First-principles data

- P-AuBr, sheet, 2L: hybrid DFT (HSE06) IP 6.0 eV
- Hf2S3Se3Zr, sheet: PBE0@PBE IP 6.7 eV
- MgZnF4, (100) film, about 13 Å thick ({110} on the underlying tetragonal axes), with H for the outermost F: DFT (PBE) IP 6.2 eV
- orthorhombic Ge2Si in Pmn2_1, (100) surface plane, H-terminated 8.0 Å slab: DFT (LDA) IP 4.7 eV
- Ga3NAs2 in P3m1, (11-20) surface, 3.7 Å film: DFT (PBE) IP 5.3 eV
- trigonal Al2InN4Y in P3m1, (11-20) surface plane, slab thickness = 6.8 Å: PBE0@PBE IP 5.6 eV
- β-GaS in P6_3/mmc, sheet, 3L: HSE06@PBE IP 6.2 eV [experiment: GaS (P63/mmc): ionisation energy 6.5 eV (ultraviolet photoemission in ultrahigh vacuum)]
- rock-salt ScN in Fm-3m, (001) surface, 11.2 Å film: DFT (r2SCAN) IP 3.7 eV
- pseudobrookite MgO5Ti2, (001) surface plane, slab thickness = 15.2 Å: DFT (PBEsol) IP 6.3 eV
- SnGeSe2 in Pmc21, sheet, 1 layer: HSE06@PBE (remark: doubtful) IP 5.0 eV
- monoclinic AlB2GaN4 in Cm, (010) surface plane, slab thickness = 7.1 Å: SCAN IP 5.5 eV
- trigonal Cd2SSe in P3m1, (11-20) surface plane, slab thickness = 4.3 Å: DFT (PBE) IP 6.0 eV